Simulation summary

SevenNet-0+D3(BJ) (machine-learned potential) predicts that ScSbSe₂Te (R3m) has a Hill-averaged shear modulus GH of 17.70 GPa, a VRH Young's modulus of 46.60 GPa, an elastic constant C11 of 70.46 GPa, an elastic constant C12 of 28.49 GPa, an elastic constant C13 of 28.74 GPa and an elastic constant C33 of 68.69 GPa.
DFT (LDA) gives 3R-InSe a formation enthalpy of -0.5 eV/atom. As measured, it has a formation enthalpy of -0.6115 eV/atom (rhombohedral, 298 K).
GFN1-xTB (tight binding) predicts that TiO₂-II (under uniaxial strain of +1% in the [001] direction) has a calculated energy gap of 2.0 eV. In the lab, TiO2 (Pbcn) shows a band gap of 3.18 eV (powder, nanostructure, valence-loss EELS and UV-VIS diffuse reflectance).
PBE+D3(BJ) predicts that ZrSSe (P3m1) (on the lattice of SnSSe) has a min. optical phonon freq. at Γ (imag. as negative) of 112.7 cm⁻¹.